DFT results

Sb2Se3 (Pnma), +1.5% uniaxial strain along [010], other dimensions held; GLLB-SC; computed E$_g$ (direct) 1.504 eV; vs experimental value: unstrained Sb2Se3 (orthorhombic, Pnma): smallest direct gap 1.17 eV (298 K)
brookite (titania), -1.5% equibiaxial strain in (100); DFT (PBEsol); computed E$_g$ (direct) 2.240 eV; vs experimental value: unstrained TiO2 (brookite, Pbca): band gap 3.0 eV
wurtzite magnesium telluride (P6$_3$mc), under an applied pressure of 3 GPa; PBE+D3(BJ)+SOC; computed E$_g$ (direct) 2.758 eV; vs experimental value: MgTe (β, wurtzite, P63mc) at ambient pressure: band gap 3.49 eV (direct)
CdZnSSe (P3m1), +2% biaxial strain in the (0001) plane; HSE06@PBE; computed E$_g$ (direct) 1.967 eV; vs experimental value: Cd0.5Zn0.5S0.5Se0.5 (wurtzite, P63mc): band gap 2.45 eV (film, 300 K, optical transmission)
Bi3 Ge1 Sb1 Te7 (P3m1), -1.5% equibiaxial strain in (0001); r2SCAN meta-GGA; computed E$_g$ (direct) 0.518 eV
O8 Si2 Sn1 Zr1 (Immm), -3% equibiaxial strain in (001); HSE06@PBE; computed E$_g$ (direct) 5.079 eV
Fe2 O6 Pb1 Ti1 (R3), in the unit cell of PbFe$_2$SnO$_6$; HSE03; computed E$_g$ (direct) 2.383 eV; largest local magnetic moment (spin contribution) 4.147 μB
Ta$_2$O$_5$ (tantalum(V) oxide) (Pmmn), -1.5% uniaxial deformation along [010]; GLLB-SC; computed E$_g$ (direct) 5.190 eV; vs experimental value: unstrained Ta2O5 (Amm2): band gap 4.0 eV (powder, diffuse reflectance)
Ge2 S1 Se1 (Amm2); PBE0; computed E$_g$ (direct) 1.951 eV; vs experimental value: Ge2 S1 Se1 (alloy, Pnma): smallest direct gap 1.38 eV (polarised absorption and photoreflectance)
MoS$_2$ (molybdenum(IV) sulfide), sheet, under an in-plane biaxial strain of +1.5%; HSE06 hybrid DFT; computed E$_g$ (direct) 2.109 eV
In1 N6 Sc2 Y3 (P3m1); HSE06 hybrid DFT; computed E$_g$ (direct) 2.078 eV
Sr$_3$MgNb$_2$O$_9$ (strontium magnesium niobate) (P$\bar{3}$m1); HSE06@PBE; computed E$_g$ (direct) 4.891 eV
Al2 Ge3 Li2 O12 Si1 (P1), +0.8% uniaxial deformation along [100]; HSE06@PBE; computed E$_g$ (direct) 5.545 eV
AlBiO4 (P-421m), on the lattice of AlNbO4; HSE06 hybrid DFT; computed E$_g$ (direct) 2.534 eV
cubic Li3Bi (Fm-3m); r2SCAN0; computed E$_g$ (direct) 2.675 eV
Pb2SnSe2Te (I4mm), -1.5% uniaxial strain along [100]; DFT (PBEsol) (remark: doubtful: the gap is so narrow that the bands may be crossed or inverted); computed E$_g$ (direct) 0.241 eV
monoclinic sodium hydroxide, +1.6% uniaxial deformation along [001]; DFT (PBE); computed E$_g$ (direct) 2.808 eV
InF$_3$ (indium(III) fluoride) (Pm$\bar{3}$m); GW (G0W0 from PBE); computed E$_g$ (direct) 8.148 eV; vs experimental value: InF3 (R-3c): band gap 8.2 eV
NaSb2NbO6 (P4mm), at 1 GPa; HSE06@PBE; computed E$_g$ (direct) 2.290 eV
As3 B2 Ga1 (P3m1), in the unit cell of AlB$_2$As$_3$; MS2; computed E$_g$ (direct) 0.971 eV
half-Heusler TiPtGe (F$\bar{4}$3m), +1.6% biaxial (001) strain at constant perpendicular cell length; GW (G0W0 from PBEsol); computed E$_g$ (direct) 2.068 eV
O6 Si2 Sn1 (C222); PBE0; computed E$_g$ (direct) 5.916 eV
inverse spinel MgGa2O4 (Imma); mBJ; computed E$_g$ (direct) 4.936 eV
cubic perovskite CsHgF3 (Pm-3m), -1.2% biaxial strain in the (001) plane; r2SCAN meta-GGA; computed E$_g$ (direct) 3.347 eV